Simulation summary

At the DFT (r2SCAN) level, LaTh₃Cr₈Si₈ (space group No. 123) shows an energy of formation of -0.6 eV per atom. According to DFT (r2SCAN), Fe₁₂Pd₄N₃ (space group No. 229) has an energy of formation of -0.1 eV per atom. Experimentally, Pd3Pb (Pm-3m) has a formation enthalpy of -118.4 kJ/mol (high-temperature direct synthesis calorimetry). According to DFT-PBEsol, L12 Pd₃Pb has an energy of formation of -0.3 eV per atom. According to DFT (r2SCAN), CuAl3O6 (space group Pc) has an energy of formation of -2.6 eV per atom. According to DFT (r2SCAN), Ca5CAs2 (space group R-3m) has an energy of formation of -0.7 eV per atom. At the SCAN level, Zn₄AsTeSeI (space group No. 82) shows an energy of formation of -0.5 eV per atom. At the r2SCAN+rVV10 level, Cu₅P₂ (space group No. 72) (non-spin-polarized) shows an energy of formation of 0.0 eV per atom. At the r2SCAN+rVV10 level, PNTe (space group No. 2) shows an energy of formation of -0.1 eV per atom. According to DFT (r2SCAN), CaZnSnN2 (space group R-3m) has an energy of formation of -0.5 eV per atom. At the DFT (r2SCAN) level, Gd₃Nb₄O₃ (space group No. 12) shows an energy of formation of -1.5 eV per atom. According to DFT (r2SCAN), Mg5Si (space group P-3m1) has an energy of formation of 0.0 eV per atom. At the DFT-PBEsol level, ZrNb₃Fe₈ (space group No. 156) shows an energy of formation of -0.2 eV per atom.